According to DFT (PBEsol), rhombohedral CoAg (R-3m) has a volume of 13.7 Å³/atom.

At the DFT (PBEsol) level, hexagonal CsMnI3 (cesium manganese iodide) (P63/mmc) ((0001) biaxial strain, ε = +2%) shows a computed smallest direct gap of 1.820 eV.

At the DFT (PBEsol) level, GeSi5C6 (P3m1) shows a hole mass (harmonic mean over directions) of 0.605 m_e.

At the DFT (PBE) level, tetragonal CuO (cupric oxide) (P42/mmc) (uniaxially strained by +1% along [100]) shows a volume of 11.3 Å³/atom. As measured, unstrained CuO (C2/c) has a volume of 10.13 Å³/atom (diffraction).

According to DFT (PBE), orthorhombic Hf3SnO8 (Amm2) (uniaxially strained by -0.75% along [001]) has an energy relative to the unstrained cell of 0.575 meV/atom and a uniaxial stress, positive in tension of -1.811 GPa.

According to DFT (PBE), tetragonal Sr5Si3 (I4/mcm) ((001) biaxial strain, ε = +1%) has a volume of 32.8 Å³/atom. In experiments on unstrained Sr5Si3 (I4/mcm), the volume is 32.17 Å³/atom (298 K, diffraction).

According to DFT (LDA), trigonal SnGe2 (P-3m1) has a volume of 25.4 Å³/atom.

At the PET-OMat-S+D3(BJ) (machine-learned potential) level, KLaNBr (R3m) shows a bulk modulus of 45 GPa.

At the MS2 level, trigonal In2GaP2Bi (P3m1) (-1.5% biaxial strain parallel to (0001), zero out-of-plane strain) shows a density of states within about 0.2 eV of the Fermi level of 0.027 states/eV per atom.

At the MACE-MPA-0 (machine-learned potential) level, a 2D sheet of ScInSe3 shows a lowest optical phonon at the zone centre (negative if imaginary) of 23.58 cm⁻¹.

According to MACE-MPA-0 (machine-learned potential), tetragonal Pb3CdTe4 (P4/mmm) has an energy relative to the Imma order of 4.740 meV/atom.

According to revTPSS, hexagonal TiC (titanium carbide) (P63/mmc) has a volume of 12.1 Å³/atom. When TiC (Fm-3m) is measured, the volume is 10.13 Å³/atom (diffraction).

At the SCAN level, trigonal Nb2VCN2 (P-3m1) shows a magnetic moment of 0.32 μB/atom.

At the rigid-ion Morse (force field) level, rhombohedral Ba2Zr2Ti3O12 (R-3) (+4.5% uniaxial deformation along [11-20], cell otherwise fixed) shows an energy relative to the unstrained cell of 15.29 meV/atom and a uniaxial stress, positive in tension of 6.625 GPa.

According to PET-OMAD-S (machine-learned potential), Ge5SiN8 (Pm) (+2% biaxial strain in the (100) plane) has a volume of 12.3 Å³/atom.

According to DFT (PBE), InGaPSb (Pmm2) (-1.6% biaxial strain in the (001) plane) has an energy relative to the unstrained cell of 3.834 meV/atom and a mean in-plane stress, positive in tension of -1.358 GPa.

According to HSE06@PBE, trigonal Ga5AlAs6 (P3m1) ((0001) biaxial strain, ε = -1.2%) has a computed band gap of 1.52 eV.

At the rev-vdW-DF2 level, a 2D sheet of GeBiSbSe4 shows an electron affinity of 5.04 eV.

According to MACE-MPA-0 (machine-learned potential), monoclinic RuIr2Co (C2/m) has a formation energy of 0.04 eV/atom.

According to RPBE, In2GeSiO7 (Cm) has a computed smallest direct gap of 2.778 eV.

According to DFT (PBEsol), L12 Pt3In has a volume of 15.9 Å³/atom. As measured, it has a volume of 15.86 Å³/atom (diffraction).

According to AM05, rocksalt lanthanum phosphide (Fm-3m) (applied [110]–[001] shear of +1.2%) (remark: doubtful) has a density of states within about 0.2 eV of the Fermi level of 0.119 states/eV per atom.

At the PET-MAD-S 1.6 (machine-learned potential) level, NiAs-type TiAs (P63/mmc) (-0.8% biaxial strain in the (0001) plane) (remark: without LO-TO splitting) shows a highest zone-center phonon of 274 cm-1.

According to DFT (r2SCAN), MnCoSb2As2 (Pm) (at 16 GPa) has a computed band gap of 0.00 eV.